Computed values

| Compound | Symmetry | Case | measured | Theory | Calculated bandgap [eV] |
|---|---|---|---|---|---|
| Hg3STe2 | Cm | - | - | DFT-PBEsol | 0.00 |
| NbS2 | Cmcm | - | NbS2 (P63/mmc): band gap = 0 eV (a metal, no gap) | rev-vdW-DF2 | 0.00 |
| Cu3AgZn2Sn2S8 | No. 1 | - | - | DFT (LDA) | 0.00 |
| Ta-Nb-Mo compound TaNb2Mo3 | No. 35 | (100) surface plane, 9.6 Å film | - | DFT-r2SCAN | 0.00 |
| K2S3 (dipotassium trisulfide) | No. 36 | (100) surface plane, 14.3 Å film | - | DFT-r2SCAN | 1.67 |
| CsRbAg6Te2S2 | No. 8 | - | - | mBEEF | 2.27 |
| magnesium copper phosphide MgCuP | No. 216 | (110) surface plane, 4.1 Å film | - | N12-SX | 1.25 |
| scheelite-type barium tungsten oxide | - | (001) surface plane, 6.3 Å film | - | HSE06@PBE | 6.45 |
| AlGeP | P3m1 | (11-20) surface, 3.9 Å film | - | HSEsol | 1.62 |
| barium copper bismuth arsenide BaCuBiAs | No. 129 | (100) surface plane, 10.9 Å film | - | DFT (LDA) | 0.00 |
| CdZn4Se3Te2 | No. 44 | (010) surface plane, 4.2 Å film | - | N12-SX | 2.58 |
| HfZr4CN4 | No. 44 | (010) surface plane, 6.8 Å film | - | HSE03 | 0.00 |
| Hf-Ag-Zn compound HfAgZn | - | (100)-cut slab, about 8 Å thick (on the ordered crystal's own axes), with Cu for the outermost Ag | - | vdW-DF2 | 0.00 |
| HfTi2VO8 | - | (001) film, about 10 Å thick (on the ordered crystal's own axes), with S for the outermost O | - | DFT-PBEsol | 0.00 |
| Rb2N3I | No. 127 | (100) surface plane, 15.5 Å film | - | HISS | 5.30 |
| Nb-Au compound Nb3Au2 | No. 139 | (110) surface plane, 4.8 Å film | - | DFT-HSE06 | 0.00 |
| MgGaAlS3Se | No. 1 | - | - | WC | 2.68 |
| NaSrBO3 (sodium strontium orthoborate) | No. 12 | - | - | DFT (LDA) | 3.78 |
| Ta-W compound TaW3 | No. 71 | - | - | WC | 0.00 |
| Sr2YSbO6 | P21/c | - | - | r2SCAN+SOC | 4.87 |
| Ag-Au-Pd-Sn compound AgAuPdSn | No. 156 | (11-20) surface plane, 9.2 Å film | - | DFT-r2SCAN | 0.00 |
| copper antimonide Cu8Sb | - | (110)-cut slab, about 11 Å thick, with Ag for the outermost Cu | - | DFT (LDA) | 0.00 |
| RbZnP | P-6m2 | (11-20) surface, 8.1 Å film | - | HISS+SOC | 2.12 |
| La-Pd-Ag compound La3Pd2Ag | No. 167 | - | - | DFT-r2SCAN | 0.00 |